DFT results

At the RPBE level, rhombohedral Cd2AsCl (space group R3m) (remark: doubtful: it relaxed to a cell whose proportions differ from the given one's by over 8%) shows a computed band gap of 0.00 eV.
According to LDA, hexagonal LaPt5 (space group P6/mmm) (uniaxially strained by -0.8% along [1-100]) has a computed band gap of 0.00 eV. In experiments on unstrained LaPt5 (CaCu5 type, P6/mmm), the band gap is 0 eV (a metal, no gap).
At the HSE06@PBE level, rock-salt ZnO (space group Fm-3m) (+1.5% shear strain between [110] and [001]) shows a computed band gap of 2.42 eV. Experimentally, unstrained ZnO (phase not stated) has a band gap of 3.37 eV (bulk literature value).
According to PBE, Ba2CoWO6 (space group Fm-3m) has a computed band gap of 0.00 eV. As measured, it has an optical gap of 2.6 eV (single crystal, surface photovoltage at room temperature).
At the PBE level, tetragonal SrPbRu2O6 (space group I-42m) shows a computed band gap of 0.00 eV.
At the PBE level, ZnTiBi2 (space group P3m1) (remark: doubtful: the k-points may have missed a band edge, or a crossing of bands) shows a computed band gap of 0.27 eV.
At the PW91 level, tetragonal LaBiAl2O6 (space group P4/mmm) shows a computed band gap of 2.73 eV.
At the LDA level, rhombohedral La4Y2O9 (space group R3) shows a computed band gap of 3.88 eV.
According to HSE06@PBE, rhombohedral NaLiNb2O6 (space group R3) ((11-20)-plane biaxial strain: -0.75%) has a computed band gap of 5.04 eV.
At the PBE level, trigonal Cd3Be3SSe5 (space group P3m1) shows a computed band gap of 0.96 eV.
At the HSE06@PBE level, 8H-SiC ((0001)-plane biaxial strain: +1.5%) shows a computed band gap of 2.64 eV. Experiment gives unstrained SiC (8H, P63mc) a band gap of 2.86 eV (indirect, exciton gap).
According to PBE+D3(BJ), Ag2CuAl (space group P4/mmm) (at 16 GPa) has a computed band gap of 0.00 eV.